Computed values

matlockite-type BiOBr; rev-vdW-DF2; average volume per atom 21.2 Å³/atom [expt.: volume 20.64 Å³/atom (diffraction)]
CuCN2 (P63/mmc); r²SCAN; average volume per atom 10.1 Å³/atom [expt.: CuCN2 (Cmcm): volume 10.86 Å³/atom (diffraction)]
ZrTa4Mo (Amm2); r²SCAN; average volume per atom 18.3 Å³/atom
alpha-SnO (P4/nmm), +1.2% uniaxial strain along [110]; r²SCAN+D3(BJ); average volume per atom 17.4 Å³/atom [expt.: unstrained SnO (P4/nmm): volume 17.48 Å³/atom (diffraction)]